Computed values

Calculations on PbSi2Ge3 (Imm2) with DFT-PBEsol yield an electronic density of states near the Fermi level (within about 0.4 eV) of 0.107 states/eV per atom.
With DFT-PBEsol, we obtain for a neutral nitrogen vacancy in Cs2LiIrC6N6 (Fm-3m) (supercell of 32 atoms) (remark: doubtful: the cell's symmetry or starting geometry may have kept it from a lower structure) an average outward displacement of the defect's nearest neighbors of -0.110 Å and a maximum change in position of a host atom of 0.281 Å.
With DFT (LDA), we obtain for a neutral hydrogen interstitial in Ge2Sc2Te5 (P-3m1) (supercell of 36 atoms) a theoretical widest band gap in the vicinity of the Fermi level of 0.294 eV and a theoretical HOMO-LUMO energy gap ΔE_HL of 0.294 eV.
With DFT-PBEsol, we obtain for MnP-type CrAs(010) surface (7.2 Å thick film) a net magnetic moment μ of 1.4 μ_B/atom.
Calculations on ordered LiMg0.25Hg0.75 (Im-3m) with DFT-PBE yield a ΔH_f of -0.3 eV per atom.
With PET-OMat-S (machine-learned potential), we obtain for Si7C (P-43m) a mixing energy relative to C and Si in the Fd-3m structure of 160.6 meV/atom.
With MACE-MPA-0 (machine-learned potential), we obtain for Al2B2Sb3P (Fmm2) a bulk elastic modulus of 77 GPa.
With DFT-PBEsol, we obtain for oxygen on the nitrogen site (site 4 of 6) in ordered Sc0.5In0.5N (P3m1) (1 out of 18) an a-axis length of 3.237 Å, a c lattice constant of 15.71 Å, a ⟨d_NN⟩ (dopant site, 6-fold coordination) of 2.341 Å and a volumetric strain based on volume per atom of 0.330 %.
With DFT-PBEsol, we obtain for a neutral Br-on-Cl antisite (site 2 of 2) in Li5Cl4Br (I4/mmm) (50-atom cell, from the pure elements) a ΔE_f of 0.5 eV.
Calculations on cobalt on the silicon site (site 1 of 3) in ordered Si0.5Ge0.5 (P3m1) (1 out of 12) with DFT-PBE yield an a-axis length of 3.969 Å, a c lattice constant of 9.595 Å, a ⟨d_NN⟩ (dopant site, 4-fold coordination) of 2.291 Å and a volumetric strain based on volume per atom of -1.229 %.
Calculations on ordered CdSe0.75S0.25 (P-43m) with PET-OMAD-S+D3(BJ) (machine-learned potential) yield a cell volume per atom of 26 Å^3/atom.
Calculations on selenium on the nitrogen site (next to 3 Sc and 3 Y) in YScAlN3 (P3m1) (8.33% Se substitution) with DFT-PBE yield an a-axis length of 3.257 Å, a c lattice constant of 7.972 Å, a ⟨d_NN⟩ (dopant site, 6-fold coordination) of 2.525 Å and a volumetric strain based on volume per atom of 5.635 %.
Calculations on a sheet of CrCl3 (P3212) (1 layer) with DFT (LDA) yield a CBM depth below vacuum of 5.0 eV.
Calculations on RuNi(110) surface (P4/mmm) (5.4 Å thick film) with DFT-r2SCAN yield a surface formation energy of 2.8 J/m^2.
With DFT-PBEsol, we obtain for the (110) surface of MgZnHF3 (Cmcm) (9.0 Å film) a CBM depth below vacuum of 2.5 eV.
Calculations on FeB(001) surface (Pnma) (4.0 Å thick film) with DFT-PBEsol yield a net magnetic moment μ of 1.0 μ_B/atom.
Calculations on Sc2AgAl (Fm-3m) with DFT (LDA) (remark: doubtful) yield an electronic density of states near the Fermi level (within about 0.4 eV) of 0.873 states/eV per atom.
With vdW-DF-cx, we obtain for Pd2GeSi (Pmn21) an electronic density of states near the Fermi level (within about 0.4 eV) of 0.261 states/eV per atom.
Calculations on a neutral Hf vacancy (site 2 of 2) in Hf3ZrO8 (P-42m) (24-atom cell) with DFT-PBEsol yield an average outward displacement of the defect's nearest neighbors of 0.064 Å and a maximum change in position of a host atom of 0.282 Å.
With DFT-r2SCAN, we obtain for Mg3NiF8 (P2/m) a maximum local spin moment of 1.770 μ_B.
Calculations on Ge substituting for Al (site 2 of 2) in AlH3 (Pnnm) (8.33% Ge) with DFT-PBEsol yield a theoretical widest band gap in the vicinity of the Fermi level of 1.783 eV and a theoretical HOMO-LUMO energy gap ΔE_HL of 0.000 eV. When undoped AlH3 (R-3c) is measured, the optical gap is 3.72 eV (powder, UV-vis diffuse reflectance absorption edge).
Calculations on the neutral boron self-interstitial in Ga3B2As5 (Cm) (vs. pure elements, 30 atoms/cell) with SevenNet-0 (machine-learned potential) yield a ΔE_f of 1.0 eV.
With DFT-PBEsol, we obtain for MnGeO3 ilmenite a maximum local spin moment of 4.377 μ_B. In experiments on it, the ordered moment is 4.6 μB (for Mn, at 4.2 K, by neutron diffraction, on a powder).
Calculations on Sc4InAl2N7 (R3m) with PET-OMAD-S (machine-learned potential) yield a VRH shear modulus G of 130.4 GPa, a VRH-averaged elastic modulus E of 324.8 GPa, an elastic stiffness c11 of 409.8 GPa, an elastic stiffness c12 of 124.5 GPa, an elastic stiffness c13 of 101.5 GPa and an elastic stiffness c33 of 436.6 GPa.
With DFT-PBE, we obtain for Mg10ZnCdO12 (P-1) a ΔH_f of -2.4 eV per atom.
Calculations on a thin film exposing the (10-10) face of Pd3PtTe4 (thickness ~7 Å, S replacing the outermost Te atoms) with DFT-PBEsol yield a mean NN distance of 2.604 Å, a thickness t measured between outermost atomic centres of 4.855 Å and a d_NN between a substituted site and the rest of the film of 2.517 Å.
Calculations on a neutral tungsten-on-tellurium antisite defect (site 5 of 7) in WMo3SeTe7 (P3m1) (supercell of 36 atoms) with DFT-HSE06 (remark: doubtful) yield a total spin magnetic moment of the cell of 0.499 μ_B and a maximum local spin moment of 0.134 μ_B.
With DFT-r2SCAN, we obtain for ordered Mg0.5Cd0.5S(11-20) surface (R-3m) (3.8 Å thick film) a CBM depth below vacuum of 3.9 eV.
Calculations on tungsten on the niobium site in ordered Ta0.5Nb0.5C (Pmma) (1 out of 8) with DFT-PBE yield an electronic density of states near the Fermi level (within about 0.4 eV) of 0.405 states/eV per atom.
With DFT-r2SCAN, we obtain for LaLuO3(11-20) surface (P3m1) (7.5 Å thick film) a CBM depth below vacuum of 1.0 eV.
With DFT-PBE, we obtain for a neutral nitrogen interstitial in EuCo2Al9 (P6/mmm) (supercell of 24 atoms) a maximum change in position of a host atom of 0.110 Å.
Calculations on AuAg3(11-20) surface (R-3m) (5.8 Å thick film) with DFT-PBEsol yield a surface formation energy of 1.2 J/m^2.